DFT results

crystal, space group, case, method, remark, result, measured
MgLa2GeO6, R-3, "Mg-site Pb (Pb_Mg), substitution level 1/4", DD-r²SCANH, -, calculated widest band gap in the vicinity of the Fermi level 4.467 eV; calculated gap between the highest occupied and lowest unoccupied levels 4.467 eV, -
CdZnS2, I-4m2, "S-site Te (Te_S) (next to 2 Cd and 2 Zn), substitution level 1/16", DD-RSH-CAM, -, calculated widest band gap in the vicinity of the Fermi level 2.579 eV; calculated gap between the highest occupied and lowest unoccupied levels 2.579 eV, -
AgC2N3, Pnma, -, DSH, -, calculated widest band gap in the vicinity of the Fermi level 6.358 eV; calculated gap between the highest occupied and lowest unoccupied levels 6.358 eV, -
BiTaO4, P-1, -, LMBJ, -, calculated widest band gap in the vicinity of the Fermi level 4.104 eV; calculated gap between the highest occupied and lowest unoccupied levels 4.104 eV, "band gap = 3.06 eV (powder, UV-vis diffuse reflectance)"
Ga8TeSe5S2, P3m1, -, EV93, -, calculated widest band gap in the vicinity of the Fermi level 0.912 eV; calculated gap between the highest occupied and lowest unoccupied levels 0.912 eV, -
Th3P4-type Th3As4, -, "As-site Bi (Bi_As), dopant: Bi, 12.5%", TASK, -, calculated widest band gap in the vicinity of the Fermi level 0.637 eV; calculated gap between the highest occupied and lowest unoccupied levels 0.637 eV, undoped Th3As4 (I-43d): band gap = 0.43 eV (experimental value quoted from the Gmelin handbook)
CsBiO2, C2/c, "neutral O vacancy, 32-atom cell", LDA, doubtful, calculated widest band gap in the vicinity of the Fermi level 1.036 eV, -
Zn2SiO4, I-42d, -, GW (G0W0@r²SCAN), -, calculated widest band gap in the vicinity of the Fermi level 5.309 eV; calculated gap between the highest occupied and lowest unoccupied levels 5.309 eV, "Zn2SiO4 (willemite, R-3): band gap = 5.4 eV"
Cd6HgTe7, R3m, "neutral missing Te atom (v_Te) (site 3 of 7), 42-atom supercell", HSE, -, calculated widest band gap in the vicinity of the Fermi level 1.072 eV; calculated gap between the highest occupied and lowest unoccupied levels 1.072 eV, -
RaMg2S3, Immm, "S-site Cl (Cl_S) (6-fold site), substitution level 1/27", GGA-PBEsol, -, calculated widest band gap in the vicinity of the Fermi level 2.119 eV; calculated gap between the highest occupied and lowest unoccupied levels 0.000 eV, -
Ag3NbS2Se2, Cmm2, "Mo substituting for Nb, 1 in 4", BLYP, -, calculated widest band gap in the vicinity of the Fermi level 0.823 eV; calculated gap between the highest occupied and lowest unoccupied levels 0.000 eV, -
Bi3SbSe3Te3, Cm, "Bi-site Sn (Sn_Bi) (site 1 of 3), substitution level 1/12", MS1, -, calculated widest band gap in the vicinity of the Fermi level 0.371 eV; calculated gap between the highest occupied and lowest unoccupied levels 0.000 eV, -